Simulation summary

Crystal & Space group & Case & Theory & Result & measured \\
\hline
CoFe6Si & R3m, no. 160 & - & r2SCAN+rVV10 & mass per unit volume 7.80 g cm⁻³; ΔE vs. competing phases 13 meV atom⁻¹; atomisation energy per atom 5.09 eV/atom; N(EF) 0.55 per eV per atom & - \\
Cl3TeZn2(10-2) & P21/c, no. 14 & against: TiO2 & band alignment (HSE06, as a correction to r2SCAN+rVV10) & HSE06 electron injection barrier from rutile TiO2 at the most stable facet 0.87 eV; HSE06 valence band offset Ev(rutile TiO2) − Ev(material) -0.79 eV; min(CBO, VBO) with respect to rutile TiO2 (HSE06) -0.79 eV & - \\
GdPt2Zn3(21-30) & P6/mmm, no. 191 & - & r2SCAN meta-GGA & E_surf 1.41 J m-2 & - \\
AlB2-type scandium diboride & - & face: (0 0 1) & r2SCAN meta-GGA & minimum surface energy among terminations of the (001) plane 2.58 J m-2; WF of the (001) termination with the lowest surface energy 4.01 eV & - \\
Pt7Ti3(11-2) & C2/m, no. 12 & - & r2SCAN meta-GGA & electron work function 5.03 eV & - \\
KNaTe & Pnma & - & HSE06 hybrid DFT & calculated minimum vertical gap between the valence and conduction bands 2.80 eV; calculated band gap in the presence of spin-orbit coupling 2.57 eV; mass per unit volume 3.07 g cm⁻³; ΔE vs. competing phases -28 meV atom⁻¹ & - \\
Nb3W2Mo4 & I4/mmm & - & r2SCAN meta-GGA & magnetization M 0.00 μB per atom & - \\
MoSiZr(101) & Pnma, no. 62 & - & r2SCAN meta-GGA & electron work function 3.66 eV & - \\
dysprosium diselenide & P4/nmm, no. 129 & - & r2SCAN+rVV10 & degree of elongation of the equilibrium particle shape 1.08; flatness of the equilibrium crystal shape 1; mean specific surface energy of the Wulff polyhedron 0.66 J m-2; formation energy of a 5 nm nanoparticle -1.716 eV/atom & - \\
ZnCN2 & I-42d & - & GLLB-SC & calculated Eg,dir − Eg (GLLB-SC) 0.37 eV & - \\
Gd3LuTa12O36 & Cm & (110) surface & r2SCAN meta-GGA & E_surf 1.29 J m-2 & - \\
Pd5B & P21/c & interstitial C & DFT (PBEsol) & C binding energy (one added atom) -1.43 eV; relaxation volume Ω_rel of an interstitial carbon atom 7.8 Å^3; change in total magnetization of the cell upon insertion of one C atom 0.00 μ_B & - \\
BaSb2 & P21/m, no. 11 & - & r2SCAN+rVV10 & mean energy for a set of vacant lattice sites 0.71 eV & - \\
K2O8V3 & P4bm, no. 100 & - & r2SCAN+U & compression modulus 42 GPa & - \\
Ag2BeSiTe4 & I-4, no. 82 & - & r2SCAN+rVV10 & enthalpy of formation -0.17 eV/atom & - \\
Cd2O9Te3 & P21/c, no. 14 & - & r2SCAN+rVV10 & volume per atom 13.5 Å³/atom & volume = 13.52 Å³/atom (diffraction) \\
Ge32Sc15Sn & Cm, no. 8 & - & r2SCAN meta-GGA & shear modulus 44 GPa; elastic modulus (E) 111 GPa & - \\
TiBiH & P4/nmm & - & rev-vdW-DF2 & enthalpy of formation -0.34 eV/atom & - \\
C4Nb5Zr & C2/m, no. 12 & - & DFT-LDA & magnetization M 0.00 μB per atom & - \\
wurtzite gallium nitride & P63mc, no. 186 & substitutional Os impurity at the Ga site & the study of a defect in HSE06 (with r2SCAN's lattice and size correction) & EC − ED (HSE06) 0.31 eV; HSE06 ionization energy of the deepest defect level, measured from the nearer band edge 0.97 eV & - \\
In11VW12O48 & Cmmm & - & r2SCAN+U & enthalpy of formation -2.10 eV/atom & - \\
fcc praseodymium(111) & Fm-3m, no. 225 & - & r2SCAN meta-GGA & electron work function 3.16 eV & Pr (hexagonal, P63/mmc): work function = 2.7 eV (photoelectric) \\
HfN3Ta & Pnma, no. 62 & - & r2SCAN meta-GGA & enthalpy of formation -1.49 eV/atom & - \\
Sr3Cu2Sc2O5S2 & I4/mmm & - & HSE06 hybrid DFT & volume per atom 15.4 Å³/atom & volume = 15.42 Å³/atom (diffraction) \\
GeSbZr(001) & P4/nmm, no. 129 & - & r2SCAN meta-GGA & electron work function 4.92 eV & - \\
VB3 & C2/m & - & r2SCAN meta-GGA & enthalpy of formation -0.55 eV/atom & - \\
Ag16Cu7KP8S32 & I-4, no. 82 & - & r2SCANh & enthalpy of formation -0.34 eV/atom & - \\
Mo3Ni2Se4 & P-1, no. 2 & - & r2SCAN meta-GGA & enthalpy of formation -0.42 eV/atom & - \\
CdPo & F-43m & - & r2SCAN+rVV10 & enthalpy of formation -0.30 eV/atom & - \\
ordered MgSe0.5S0.5 & P-4m2, no. 115 & - & r2SCAN+rVV10 & mass per unit volume 2.75 g cm⁻³; ΔE vs. competing phases 45 meV atom⁻¹; atomisation energy per atom 3.89 eV/atom & - \\
Co8Pd & I4/mmm, no. 139 & - & r2SCAN meta-GGA & compression modulus 199 GPa & - \\
ordered Zr0.125Ti0.875V2O4 & I-42m, no. 121 & - & r2SCAN+U & mass per unit volume 4.66 g cm⁻³; ΔE vs. competing phases 10 meV atom⁻¹ & - \\